Net moment: theory against experiment

PuNi3-type YNi3: calculated: DFT (LDA) 0.04 μB/atom; DFT (PBEsol) 0.024 μB/atom; DFT (r2SCAN) 0.165 μB/atom | lab: 0.04 μB (saturation moment per atom)
antiperovskite Mn3GaC (Pm-3m): calculated: DFT (r2SCAN) 1.598 μB/atom; DFT (PBEsol) 0.779 μB/atom; DFT (PBE) 0.815 μB/atom | lab: 0.852 μB (saturation moment per atom, cubic perovskite, ferromagnetic cubic phase); 0.6622 μB (saturation moment per atom, powder, in a saturating field, 4.2 K, high-field magnetisation)
Co (Im-3m): calculated: DFT (LDA) 1.648 μB/atom; DFT (PBE) 1.753 μB/atom; hybrid DFT (HSE06) 2.049 μB/atom | lab: 1.41 μB (saturation moment per atom, bcc)
EuLu2O4 (Pnma): calculated: DFT (r2SCAN) 0 μB/atom; PBE+U 1 μB/atom | lab: 1 μB (saturation moment per atom, powder, in a saturating field, 1.8 K, SQUID magnetization to 5 T)